Task: estimate the r²SCAN result for YSi2 (P6/mmm) (+2.4% uniaxial strain along [1-100]) (remark: without LO-TO splitting).
Answer: highest phonon wavenumber at q = 0 (without LO–TO splitting) 433 1/cm

Q: What does LDA give for orthorhombic InSnSb2 (Cmmm) (using the AuSnSb2 cell parameters) (remark: without LO-TO splitting)?
A: The highest phonon wavenumber at q = 0 (without LO–TO splitting) is 159 1/cm.

Q: What does MACE-MPA-0 (machine-learned potential) give for MnSn4 (Im-3m) (remark: without LO-TO splitting)?
A: The highest phonon wavenumber at q = 0 (without LO–TO splitting) is 219 1/cm.

Q: What does r²SCAN give for rhombohedral Cd6HgTe7 (R3m) (remark: without LO-TO splitting)?
A: The highest phonon wavenumber at q = 0 (without LO–TO splitting) is 159 1/cm.

Task: estimate the r²SCAN result for In3Al2As5 (R3m) (at 3 GPa) (remark: without LO-TO splitting).
Answer: highest phonon wavenumber at q = 0 (without LO–TO splitting) 384 1/cm

Task: estimate the r²SCAN+D3(BJ) result for trigonal Hf3S3Se2Te (P3m1) ((0001)-plane biaxial strain: +0.75%) (remark: without LO-TO splitting).
Answer: highest phonon wavenumber at q = 0 (without LO–TO splitting) 313 1/cm

Q: What does HSE06+D3(BJ) give for monoclinic diindium pentatelluride (In2Te5) (C2/m) (remark: without LO-TO splitting)?
A: The highest phonon wavenumber at q = 0 (without LO–TO splitting) is 211 1/cm.

Task: estimate the LDA result for Ga2AlPSb2 (I-4m2) (remark: without LO-TO splitting).
Answer: highest phonon wavenumber at q = 0 (without LO–TO splitting) 295 1/cm

Q: What does PBEsol give for Au3In (Pmmn) (remark: without LO-TO splitting)?
A: The highest phonon wavenumber at q = 0 (without LO–TO splitting) is 159 1/cm.

Q: What does PBEsol give for orthorhombic TiNbCu4Al2 (Pmm2) (remark: without LO-TO splitting)?
A: The highest phonon wavenumber at q = 0 (without LO–TO splitting) is 373 1/cm.

In the lab, unstrained HfO2 (P21/c) shows a highest zone-centre phonon of 773 cm⁻¹ (Raman scattering).
Q: What does r²SCAN give for m-hafnium(IV) oxide ((010)-plane biaxial strain: +1%) (remark: without LO-TO splitting)?
A: The highest phonon wavenumber at q = 0 (without LO–TO splitting) is 780 1/cm.

Q: What does r²SCAN give for rhombohedral AgNa2LaI6 (R3) (remark: without LO-TO splitting)?
A: The highest phonon wavenumber at q = 0 (without LO–TO splitting) is 147 1/cm.

Q: What does PET-OMat-S (machine-learned potential) give for orthorhombic HgZn3S2Se2 (Pmm2) (remark: without LO-TO splitting)?
A: The highest phonon wavenumber at q = 0 (without LO–TO splitting) is 289 1/cm.

Q: What does PET-MAD-S 1.6 (machine-learned potential) give for TaNbMo6 (P4/mmm) (-1% biaxial strain in the (100) plane) (remark: without LO-TO splitting)?
A: The highest phonon wavenumber at q = 0 (without LO–TO splitting) is 235 1/cm.

Q: What does PBEsol give for CsCl-type MnPd (remark: not the ground state; without LO-TO splitting)?
A: The highest phonon wavenumber at q = 0 (without LO–TO splitting) is 210 1/cm.

Task: estimate the r²SCAN result for tetragonal RbK3Na4S4 (I4mm) (applied [100]–[001] shear of +3.6%) (remark: without LO-TO splitting).
Answer: highest phonon wavenumber at q = 0 (without LO–TO splitting) 244 1/cm

Task: estimate the PBEsol result for monoclinic Ga3In2As4Sb (Cm) (remark: without LO-TO splitting).
Answer: highest phonon wavenumber at q = 0 (without LO–TO splitting) 251 1/cm

Task: estimate the r²SCAN result for tetragonal Li2BaSnO4 (I-42m) (remark: without LO-TO splitting).
Answer: highest phonon wavenumber at q = 0 (without LO–TO splitting) 640 1/cm

Task: estimate the PBEsol result for In3Al2N4As (R3m) (remark: without LO-TO splitting).
Answer: highest phonon wavenumber at q = 0 (without LO–TO splitting) 711 1/cm

Q: What does PBEsol give for tetragonal Ti2Ag (I4/mmm) (-0.5% [001] uniaxial strain) (remark: without LO-TO splitting)?
A: The highest phonon wavenumber at q = 0 (without LO–TO splitting) is 298 1/cm.

Experimentally, unstrained Sb (R-3m) has a highest zone-centre phonon of 150.8 cm⁻¹ (single crystal, 290 K, femtosecond pump-probe reflectivity).
Q: What does HSE06 give for rhombohedral Sb (R-3m) (+1.12% shear strain between [1-100] and [0001]) (remark: without LO-TO splitting)?
A: The highest phonon wavenumber at q = 0 (without LO–TO splitting) is 167 1/cm.

Task: estimate the PBEsol result for rhombohedral Cd3ZnS4 (R3m) (remark: without LO-TO splitting).
Answer: highest phonon wavenumber at q = 0 (without LO–TO splitting) 324 1/cm

Q: What does HISS give for kesterite Ag2ZnSiS4 (+1.6% [110] uniaxial strain) (remark: without LO-TO splitting)?
A: The highest phonon wavenumber at q = 0 (without LO–TO splitting) is 524 1/cm.

Q: What does r²SCAN give for triclinic Pb2HfZrO6 (P1) (at 1.5 GPa) (remark: without LO-TO splitting)?
A: The highest phonon wavenumber at q = 0 (without LO–TO splitting) is 791 1/cm.

Task: estimate the HSE06 result for cubic niobium(II) sulfide (NbS) (Pm-3m) (remark: without LO-TO splitting).
Answer: highest phonon wavenumber at q = 0 (without LO–TO splitting) 394 1/cm

Task: estimate the PBEsol result for monoclinic Na2CaHfTe4 (P2/m) (at 8 GPa) (remark: without LO-TO splitting).
Answer: highest phonon wavenumber at q = 0 (without LO–TO splitting) 256 1/cm

Q: What does r²SCAN give for CrB4 (Immm) (+0.8% uniaxial strain along [100]) (remark: without LO-TO splitting)?
A: The highest phonon wavenumber at q = 0 (without LO–TO splitting) is 956 1/cm.

Task: estimate the LDA+U result for cubic LiAg3TiSe4 (P-43m) (remark: without LO-TO splitting).
Answer: highest phonon wavenumber at q = 0 (without LO–TO splitting) 294 1/cm

Q: What does PET-OMat-S (machine-learned potential) give for monoclinic InGa2BSb3P (Cm) ((010)-plane biaxial strain: +2%) (remark: without LO-TO splitting)?
A: The highest phonon wavenumber at q = 0 (without LO–TO splitting) is 553 1/cm.

Task: estimate the r²SCAN result for rhombohedral CdGa4Bi4Te (R3m) (+3% biaxial strain parallel to (11-20), zero out-of-plane strain) (remark: without LO-TO splitting).
Answer: highest phonon wavenumber at q = 0 (without LO–TO splitting) 174 1/cm

Task: estimate the HSE06 result for rhombohedral KFe2IO6 (R3) (remark: without LO-TO splitting).
Answer: highest phonon wavenumber at q = 0 (without LO–TO splitting) 749 1/cm

Task: estimate the PET-MAD-S 1.6 (machine-learned potential) result for tetragonal AlBN2 (P-4m2) (+1.5% biaxial strain parallel to (110), zero out-of-plane strain) (remark: without LO-TO splitting).
Answer: highest phonon wavenumber at q = 0 (without LO–TO splitting) 935 1/cm